Task: estimate the DFT-r2SCAN result for TaLiO₂ (space group No. 194).
Answer: harmonic mean of the directional hole effective masses 0.666 m_0

Q: What does DFT-r2SCAN give for AlPdHf₄ (space group No. 97)?
A: The minimum optical phonon frequency ω_min at the Γ point (imaginary modes negative) is 65.23 cm⁻¹.

Task: estimate the HISS+SOC result for Pb₂MgSe₃ (space group No. 164).
Answer: calculated bandgap energy 0.61 eV

Task: estimate the SevenNet-0 (machine-learned potential) result for NiAgSb₂ (space group No. 164).
Answer: polycrystalline shear modulus in the Voigt-Reuss-Hill approximation 19.27 GPa, Young's modulus E in the Hill approximation 53.74 GPa, C11 117.7 GPa, C12 76.56 GPa, C13 67.15 GPa and C33 109.3 GPa

In the lab, Bi6Ca4O13 (Amm2) shows a band gap of 2.82 eV (powder, diffuse reflectance).
Q: What does HISS give for Bi₆Ca₄O₁₃ (space group No. 38)?
A: The calculated bandgap energy is 3.40 eV.

Task: estimate the SG4 result for TaNb2Pt3 (space group P4/mmm).
Answer: average volume per atom 15.8 Å3/atom

Q: What does PET-OMat-S (machine-learned potential) give for CuLaY₂ (space group No. 99)?
A: The K_0 is 41 GPa.

Q: What does DFT-HSE06 give for AuK₂F (space group No. 166)?
A: The electron band mass is 0.49 m_0.

Q: What does DFT-HSE06 give for CuV₂S₄ (space group No. 44) (at 10 GPa)?
A: The DOS near E_F (about ±0.2 eV) is 0.425 states/eV per atom.

Q: What does DFT-PBEsol give for AuMnF₆ (space group No. 148)?
A: The calculated bandgap energy is 0.00 eV.

Q: What does DFT-HSE06 give for Y₂La₂O₄TeSe (space group No. 38) (+1% biaxial strain in the (001) plane)?
A: The calculated bandgap energy is 2.81 eV.

Q: What does DFT-r2SCAN give for Pd₅FePt₂ (space group No. 139)?
A: The DOS near E_F (about ±0.4 eV) is 1.011 states/eV per atom, the spin polarization near E_F is -34.98 %, the max. Γ phonon freq. (computed cell) is 231.9 cm⁻¹ and the highest spin moment of any atom is 3.614 μB.

Task: estimate the r²SCAN+rVV10+SOC result for Cd₅Mg₂S₇ (space group No. 160).
Answer: formation energy per atom -1.08 eV per atom

Task: estimate the PET-OMat-S (machine-learned potential) result for Ir₃V₂ (space group No. 139) (remark: without LO-TO splitting).
Answer: highest phonon wavenumber at q = 0 (without LO–TO splitting) 279 cm⁻¹

Task: estimate the DFT-r2SCAN result for Y₄Sr₂BaO₉ (space group No. 146).
Answer: theoretical density 5.122 g/cm^3, avg. NN distance r_NN 2.282 angstrom, a-axis length 6.001 angstrom, lattice parameter c 25.33 angstrom, mean interatomic distance between strontium and its 3 nearest neighbouring atoms 2.486 angstrom and mean interatomic distance between barium and its 3 nearest neighbouring atoms 2.636 angstrom

Q: What does DFT-r2SCAN give for Cd₂Hg₂SeTe₃ (space group No. 38)?
A: The average volume per atom is 33.8 Å3/atom.